{"formula": "AsLa8Si5", "sg": "I-4", "case": "neutral vacant Si site (site 1 of 2), 28 atoms/cell", "xc": "optB88-vdW", "density of states within about 0.4 eV of the Fermi level [states/eV per atom]": 0.852}
{"formula": "intermetallic Rh2Ni5Al7", "sg": "P2/m", "case": "neutral Al-on-Ni antisite (site 2 of 3), 28 atoms/cell", "xc": "DFT-LDA", "density of states within about 0.4 eV of the Fermi level [states/eV per atom]": 0.395}
{"formula": "cesium scandium cadmium chloride CsScCdCl6", "sg": "P312", "case": "neutral vacant Cl site, 27 atoms/cell", "xc": "HSE", "remark": "doubtful: the cell's symmetry or starting geometry may have kept it from a lower structure", "mean outward shift of the defect site's first shell of neighbours [Å]": 0.356, "largest shift of a host atom [Å]": 0.449}
{"formula": "intermetallic Ru2CuAl3", "case": "(010)-cut slab, approximately 12 Å thick, {110} in cubic notation", "xc": "rMS-RPBEl", "density of states within about 0.2 eV of the Fermi level [states/eV per atom]": 0.354}
{"formula": "(1 1 0) intermetallic MgHfPtPd surface", "sg": "F-43m", "case": "t_film = 6.8 Å", "xc": "HSE", "calculated band gap [eV]": 0.00}
{"formula": "(1 0 0) intermetallic Fe4Pt2Pd2Ni surface", "sg": "C2/m", "case": "t_film = 16.1 Å", "xc": "HSE", "net moment [μB per atom]": 1.73}
{"formula": "Mo3S3Se2Te", "sg": "P1", "case": "neutral vacant S site (site 2 of 3), 36-atom supercell, elemental reference states", "xc": "r²SCAN+rVV10", "remark": "doubtful: it includes the strain energy of another functional's geometry", "defect formation energy [eV]": 3.28}
{"formula": "SrY2Al9", "sg": "R-3m", "xc": "r²SCAN", "lattice constant a [Å]": 5.651, "lattice constant c [Å]": 26.34}
{"formula": "NbCrTe5", "sg": "P21/m", "case": "(010) surface, 7.6 Å film", "xc": "PBEsol+DMFT", "largest lasting moment of a d shell in the paramagnet [μB]": 3.304, "largest instantaneous moment of a d shell [μB]": 3.538}
{"formula": "(1 0 0) intermetallic Rh3Ga surface", "sg": "Pmmn", "case": "t_film = 4.4 Å", "xc": "SOGGA", "work function [eV]": 4.88}
{"formula": "iron iridium boride FeIrB", "sg": "Fdd2", "xc": "GGA-PBEsol", "energy of formation [eV per atom]": -0.15}
{"formula": "strontium bismuth sulfide Sr3BiS4", "sg": "I4/mmm", "case": "(1 0 0) surface plane, t_film = 9.0 Å", "xc": "r²SCAN+SOC", "remark": "doubtful", "work function [eV]": 2.87}
{"formula": "rubidium silver oxide RbAgO2", "sg": "Pmmm", "xc": "HSE", "remark": "doubtful: the step to a band edge, which was taken from another method's bands, may not hold here", "calculated band gap [eV]": 2.20}
{"formula": "lanthanum nickel silver phosphide La2Ni4AgP3", "sg": "P-4m2", "case": "neutral Ni self-interstitial, 30 atoms/cell", "xc": "SCAN+rVV10", "density of states within about 0.4 eV of the Fermi level [states/eV per atom]": 0.497}
{"formula": "cubic Ge2In2O7", "case": "Ge-site W, substitution level 1/8", "xc": "r²SCAN+rVV10", "remark": "doubtful: the moment doesn't fit the electron count, so bands are partly filled on this k-mesh", "net spin moment of the cell [μB]": 1.222, "largest spin moment on one atom [μB]": 0.624}
{"formula": "Ga2In4P5Sb", "sg": "C2", "xc": "HSE", "calculated band gap [eV]": 1.09}
{"formula": "intermetallic V2Ru", "case": "(0001)-cut slab, slab thickness ca. 13 Å, Miller indices {111} in the underlying cubic lattice, Nb substitution at the outermost V positions", "xc": "GGA-PBEsol", "density of states within about 0.2 eV of the Fermi level [states/eV per atom]": 0.841}
{"formula": "Ti2CrCo", "sg": "Fm-3m", "case": "(110) surface, 6.3 Å film", "xc": "PBEsol+DMFT", "calculated band gap [eV]": 0.00}
{"formula": "manganese platinum phosphide MnPt5P", "sg": "P4/mmm", "measured": "a = 3.896, c = 6.931 Å (anti-CeCoIn5-type tetragonal, XRD)", "xc": "r²SCAN", "lattice constant a [Å]": 3.909, "lattice constant c [Å]": 6.935}
{"formula": "strontium ruthenium iron oxide SrRuFeO6", "sg": "P312", "case": "(11-20) surface plane, t_film = 10.1 Å", "xc": "r²SCAN+rVV10", "net moment [μB per atom]": 0.44}
{"formula": "chalcopyrite AgInSe2", "sg": "I-42d", "measured": "band gap = 1.2 eV", "xc": "HSE", "calculated widest gap near the Fermi level [eV]": 1.052, "calculated gap between filled and empty levels [eV]": 1.052}
{"formula": "(1 1 0) ordered Mg0.5Zn0.5Se surface", "sg": "I-42d", "case": "t_film = 6.2 Å", "xc": "r²SCAN", "surface energy [J/m²]": 0.51}
{"formula": "Nb3MoCo4Si4", "sg": "Pm", "xc": "r²SCAN", "volume [Å³ per atom]": 13.0}
{"formula": "Bi-I", "xc": "HSE", "remark": "doubtful", "density of states within about 0.4 eV of the Fermi level [states/eV per atom]": 0.109}
{"formula": "Pb5Sn3Te8", "sg": "Cmmm", "xc": "r²SCAN+rVV10", "calculated gap between filled and empty levels [eV]": 0.175}
{"formula": "intermetallic Ca2ZrPd9", "sg": "P4/mmm", "xc": "HSE", "density of states within about 0.4 eV of the Fermi level [states/eV per atom]": 0.315}
{"formula": "(11-20) AlCOY surface", "sg": "P63mc", "case": "t_film = 3.4 Å", "xc": "r²SCAN+D3(BJ)", "surface energy [J/m²]": 1.64}
{"formula": "diamond cubic Si", "case": "Ir substitutional, substitution level 1/54", "xc": "DFT-LDA", "remark": "doubtful", "net spin moment of the cell [μB]": 0.000, "largest spin moment on one atom [μB]": 0.001}
{"formula": "potassium lithium fluoride KLi2F3", "sg": "I4/mmm", "case": "(1 0 0) surface plane, t_film = 5.6 Å", "xc": "r²SCAN", "electron affinity [eV]": 0.59}
{"formula": "intermetallic Sc4PdIn3", "case": "(110)-cut slab, about 9 Å thick, orientation given in the ordered crystal's axes, with thallium in place of the outermost indium", "xc": "HSE12s", "work function [eV]": 3.74}
{"formula": "La3FeC3", "sg": "Cmcm", "case": "(001) surface, 13.6 Å film", "xc": "HSE", "net moment [μB per atom]": 0.29}
{"formula": "A15 SnV3", "case": "vanadium-site Ti, substitution level 1/24", "xc": "r²SCAN", "density of states within about 0.4 eV of the Fermi level [states/eV per atom]": 1.263}